Q: What does HISS give for hexagonal SrLi6Zn4 [P-6m2]?
A: The volume is 20.2 Å^3/atom.

Q: What does HSE give for rhombohedral LiSc4Ir2 [R-3m]?
A: The volume is 19.1 Å^3/atom.

Task: estimate the HSE result for Y4AsN2Se [P2/m].
Answer: volume 18.8 Å^3/atom

Q: What does SevenNet-0 (machine-learned potential) give for CoPd2 [Immm]?
A: The volume is 14.2 Å^3/atom.

Task: estimate the HSE result for tetragonal Sc4ZrN5 [I4/m] (+0.5% biaxial strain in the (100) plane).
Answer: volume 11.5 Å^3/atom

Task: estimate the PET-OMat-S (machine-learned potential) result for triclinic BaSrY2O5 [P-1] (+1.5% biaxial strain in the (001) plane).
Answer: volume 17.3 Å^3/atom

Q: What does HSE give for tetragonal Cu5PtNi2 [I4/mmm]?
A: The volume is 12.0 Å^3/atom.

Task: estimate the GGA-PBEsol result for monoclinic ordered Cd2Sn0.5Si0.5O4 [P2/m] (at 6 GPa).
Answer: volume 11.4 Å^3/atom

Q: What does r²SCAN give for Pb3Hg2Te5 [R-3m]?
A: The volume is 32.1 Å^3/atom.

Q: What does BEEF-vdW give for trigonal ordered Mg0.375Hg0.125Zn0.5Se [P3m1] (-1% biaxial strain in the (0001) plane)?
A: The volume is 25.8 Å^3/atom.

Task: estimate the MACE-MPA-0 (machine-learned potential) result for VWZr2C4 [R-3m].
Answer: volume 11.3 Å^3/atom

Q: What does GGA-PBEsol give for tetragonal Mn3Fe3PtCo [P4mm] (+1.5% biaxial strain in the (001) plane) (remark: doubtful)?
A: The volume is 11.3 Å^3/atom.

Q: What does GGA-PBEsol give for orthorhombic Mn2CoNi3 [Cmmm]?
A: The volume is 10.8 Å^3/atom.

Q: What does r²SCAN give for AgNi8In3 [R3m] (at 2.5 GPa)?
A: The volume is 13.1 Å^3/atom.

Q: What does r2SCAN+rVV10 give for triclinic MnC18N5H16O4 [P-1] (+3% uniaxial strain along [001])?
A: The volume is 9.6 Å^3/atom.
In the lab, unstrained MnC18N5H16O4 (P-1) shows a volume of 9.96 Å³/atom (296 K, diffraction).

Task: estimate the r²SCAN result for KLaHf2O6 [Fm-3m].
Answer: volume 13.7 Å^3/atom

Task: estimate the GGA-PBEsol result for rhombohedral Ru2Co3Si10 [R-3m] (at 7.5 GPa).
Answer: volume 12.9 Å^3/atom

Q: What does HSE12s give for rhombohedral MgMnIr2 [R-3m]?
A: The volume is 14.4 Å^3/atom.

Q: What does HSE give for orthorhombic Cs2CdSnTeSe3 [Cmm2]?
A: The volume is 36.3 Å^3/atom.

Task: estimate the r²SCAN result for monoclinic La4Zr3ScBi2Sb2 [C2].
Answer: volume 29.1 Å^3/atom

Q: What does MACE-MPA-0 (machine-learned potential) give for tetragonal ordered PbSe0.5S0.5 [P4/mmm]?
A: The volume is 28.8 Å^3/atom.

Q: What does r2SCAN+D3(BJ) give for monoclinic RnF3 [P2_1/c]?
A: The volume is 19.0 Å^3/atom.

Task: estimate the r2SCAN+D3(BJ) result for rhombohedral TiO2 (titanium dioxide) [R3m].
Answer: volume 11.3 Å^3/atom
As measured, TiO2 (P42/mnm) has a volume of 10.38 Å³/atom (diffraction).

Q: What does HSE give for Ca4Bi2O [I4/mmm] (+4.5% biaxial strain in the (100) plane)?
A: The volume is 28.5 Å^3/atom.